Simulation summary

hybrid DFT (HSE06) run on LiBaCl3 (R-3c) finished: computed lowest direct bandgap = 6.23 eV
hybrid DFT (HSE06) run on Zr2N2S (No. 194) finished: formation enthalpy = -1.9 eV/atom
r2SCAN+U run on Cs4NiO5 (P-1) finished: volume per atom = 25 Å³/atom
r2SCAN+U run on B1 CeAs finished: magnetic moment = 0.0 μB per atom
DFT (r2SCAN) run on CoPt3O6 (No. 65) finished: B0 = 222 GPa
DFT (PBE) run on 15R-SiC finished: volume per atom = 11 Å³/atom; vs expt.: SiC (P3m1): volume = 10.33 Å³/atom (diffraction)
r2SCAN+rVV10 run on FeHfCl6 (No. 148) finished: computed electronic band gap = 0.8 eV
hybrid DFT (HSE06) run on Cs2Sn2Se2S3 (No. 146) finished: computed lowest direct bandgap = 2.50 eV
DFT (PBEsol) run on Rh2As (No. 62), compare: structure finished: electronic band gap from the PBE functional revised for solids (PBEsol) = 0.00 eV
DFT (r2SCAN) run on LuSb3F12 (Cm) finished: density ρ = 5.35 g/cm^3, energy above the lowest-energy combination of other phases = 54 meV/atom, atomization energy per atom = 4.31 eV/atom
hybrid DFT (HSE06) run on CeCd2F8 (No. 121) finished: computed lowest direct bandgap = 4.34 eV
r2SCAN+U run on Cs2TlFeF6 (No. 225) finished: largest atom-resolved magnetic moment = 4.08 Bohr magnetons, Js = 0.00 T, ferromagnetic stabilization energy relative to the lowest competing magnetic order = -4 meV per magnetic atom
DFT (r2SCAN) run on Tl(PF6)Ar2 (No. 127) finished: density ρ = 3.38 g/cm^3, energy above the lowest-energy combination of other phases = 29 meV/atom, atomization energy per atom = 3.22 eV/atom
DFT (r2SCAN) run on Ba2AgIrO6 (No. 87) finished: formation enthalpy = -1.7 eV/atom
DFT (PBE) run on Tm3Ag7In2 (P-3m1) finished: volume per atom = 21 Å³/atom
DFT (r2SCAN) run on Zr6Ta3Mo2C9 (No. 166), without spin polarization finished: computed electronic band gap = 0.0 eV
DFT (r2SCAN) run on LiMg2MnH6 (No. 225) finished: magnetic moment = 0.0 μB per atom
DFT (r2SCAN) run on Eu2Ga3Ge (No. 191) finished: B0 = 55 GPa
hybrid DFT (HSE06) run on PdAs2O6 (No. 162) finished: volume per atom = 11 Å³/atom
DFT (r2SCAN) run on UON (No. 216) finished: volume per atom = 13 Å³/atom
DFT (r2SCAN) run on KNiVO4 (No. 33) finished: magnetic moment = 0.0 μB per atom
an optimally tuned hybrid with spin-orbit coupling run on rhombohedral perovskite CsGeBr3 finished: computed electronic band gap = 2.1 eV
DFT (r2SCAN) run on ScVH4 (No. 123) (remark: the magnetic order is undecided) finished: magnetic moment = 0.0 μB per atom
DFT (r2SCAN) run on Cs3CuO2 (P21/m) finished: magnetic moment = 0.0 μB per atom
r2SCAN+rVV10 run on Ti2Be2CN2 (No. 166) finished: volume per atom = 8 Å³/atom
hybrid DFT (HSE06) run on ordered Ga0.25Al0.75As (No. 115) finished: computed lowest direct bandgap = 2.07 eV; vs expt.: Ga0.25Al0.75As (alloy, F-43m): smallest direct gap = 2.42 eV (300 K, Schottky barrier photoresponse)
DFT (PBE) run on RbGdTe2 (R-3m) finished: magnetic moment = 0.0 μB per atom
DFT (PBE) run on KBiHf2O6 (No. 31) finished: formation enthalpy = -2.6 eV/atom
DD-r2SCANH with spin-orbit coupling run on Tl6SBr4 (No. 128) finished: DD-r²SCANH direct–fundamental gap difference Eg,dir − Eg = 0.00 eV
DFT (r2SCAN) run on Lu3ZnN (No. 221) finished: shear modulus μ = 80 GPa, modulus of elasticity = 190 GPa
DFT (r2SCAN) run on Nb2MoB2 (P4/mbm) finished: volume per atom = 12 Å³/atom
DFT (r2SCAN) run on RbOsO3 (No. 201) finished: magnetic moment = 0.0 μB per atom